Benchmark for SbAsO4 (P21/m)

Volume: calculated: r²SCAN+D4 14.78 Å³/atom; r²SCAN+rVV10 14.6 Å³/atom; r²SCAN+D3(BJ) 14.63 Å³/atom; r2SCAN meta-GGA 15.28 Å³/atom; PBE+D3(BJ) 14.94 Å³/atom; rev-vdW-DF2 14.83 Å³/atom; SevenNet-0+D3(BJ) (machine-learned potential) 14.88 Å³/atom; GGA-PBEsol 14.98 Å³/atom; HSE06+D3 14.54 Å³/atom; r²SCAN+D3 14.74 Å³/atom; HSE06 hybrid DFT 16.29 Å³/atom; GGA-PBE 16.76 Å³/atom | lab: 14.65 Å³/atom (diffraction)